First-principles data

Ir2CuAl4 (space group R-3m), +1% biaxial strain in the (0001) plane by GGA-PBEsol → volume 14.8 Å³/atom
Cr2C (space group I4/mcm) by GGA-PBEsol → volume 8.8 Å³/atom
LiHf2Cl6 (space group P-31m), at 0.5 GPa by HISS → volume 21.3 Å³/atom
Bi4SSe3Te2 (space group R3m) by rev-vdW-DF2 → volume 30.2 Å³/atom
delafossite CuAlO2 (space group R-3m), ε_[0001] = -1%, uniaxial by HSE06 → volume 9.9 Å³/atom; vs experiment: unstrained CuAlO2 (R-3m): volume = 10.04 Å³/atom (diffraction)
BaCuZn2 (space group R3m) by GGA-PBEsol → volume 22.8 Å³/atom
NbPtNi2Al4 (space group R3m) by r²SCAN → volume 13.8 Å³/atom
Pt3Ni4Cu (space group I4/mmm), at 15 GPa by HSE06 (remark: doubtful) → volume 12.3 Å³/atom
double perovskite LiLa2RuO6, ε_[100] = -2%, uniaxial by r²SCAN → volume 12.2 Å³/atom; vs experiment: unstrained LiLa2RuO6 (P21/c): volume = 12.20 Å³/atom (diffraction)
C12H12N2Te2 (space group P-1), at 3 GPa by rVV10 (remark: doubtful: the cell isn't fully relaxed) → volume 9.8 Å³/atom; vs experiment: C12H12N2Te2 (P-1) at ambient pressure: volume = 11.63 Å³/atom (93 K, diffraction)
PdPbI6 (space group R-3m), (0001) plane strained biaxially by +0.75% by GGA-PBEsol → volume 40.4 Å³/atom
PbAg2SnS4 (space group Imma) by PET-MAD-S 1.6 (machine-learned potential) → volume 21.5 Å³/atom
sinoite (Si2N2O) by MS0 → volume 11.9 Å³/atom; vs experiment: volume = 11.82 Å³/atom (diffraction)
Pd3Sn (space group P63/mmc) by GGA-PBEsol → volume 15.7 Å³/atom; vs experiment: Pd3Sn (Pm-3m): volume = 15.61 Å³/atom (diffraction)
Ga3PAsSb (space group P3m1), ε_[0001] = +2%, uniaxial by GGA-PBEsol → volume 24.0 Å³/atom
Ti5Pt3Ni2Ge5 (space group C2), at 10 GPa by GGA-PBEsol → volume 15.4 Å³/atom